Task: estimate the DD-r²SCANH result for CaSO4 (P-3, No. 147).
Answer: calculated bandgap 10.5 eV

Q: What does r2SCAN give for B2As (C2/m)?
A: The calculated bandgap is 1.9 eV.

Q: What does r²SCAN+rVV10 give for CeNb2Sb4 (cerium niobium antimonide) (Pbcm, No. 57)?
A: The calculated bandgap is 0.0 eV.

Experimentally, Cu2ZnGeS4 (orthorhombic, Pmn21) has a band gap of 2.0 eV.
Task: estimate the r2SCAN result for Cu2ZnGeS4 (P-42m, No. 111).
Answer: calculated bandgap 0.2 eV

Task: estimate the r²SCAN+rVV10 result for BiMnRhSe4 (C2/m).
Answer: calculated bandgap 0.4 eV

Task: estimate the HSE06 result for MgMo2O4 (Fd-3m).
Answer: calculated bandgap 2.6 eV

Q: What does HSE06 give for SiBI7 (R3, No. 146)?
A: The calculated bandgap is 3.6 eV.

Q: What does r2SCAN give for KAg4Fe3F14 (potassium silver iron fluoride) (R-3m, No. 166)?
A: The calculated bandgap is 0.4 eV.

Task: estimate the r2SCAN result for Ba2CuSe3 (barium copper selenide) (P2_1/c, No. 14) (NSP calculation).
Answer: calculated bandgap 0.6 eV

Q: What does r2SCAN give for Mn5Ir3 intermetallic (Cmmm, No. 65)?
A: The calculated bandgap is 0.0 eV.

As measured, LiInSe2 (Pna21) has a band gap of 2.83 eV (300 K, UV-vis-NIR transmission).
Task: estimate the HSE06 result for LiInSe2 (lithium indium selenide) (Pna2_1, No. 33).
Answer: calculated bandgap 2.7 eV

Task: estimate the r2SCAN result for Sr3WTe5 (strontium tungsten telluride) (P2/m, No. 10).
Answer: calculated bandgap 0.0 eV

Task: estimate the HSE06+D3 result for Ge5Se4S (Pnma).
Answer: calculated bandgap 1.5 eV

Experimentally, AgInS2 (chalcopyrite, I-42d) has a band gap of 1.87 eV (direct).
Q: What does HSE06 give for AgInS2 (silver indium sulfide) (R3m, No. 160)?
A: The calculated bandgap is 1.5 eV.

Task: estimate the r²SCAN+U result for Ru2VO5 (Cmcm).
Answer: calculated bandgap 0.0 eV

Q: What does HSEsol give for Ba2Sb2Te5 (P2_1, No. 4)?
A: The calculated bandgap is 0.5 eV.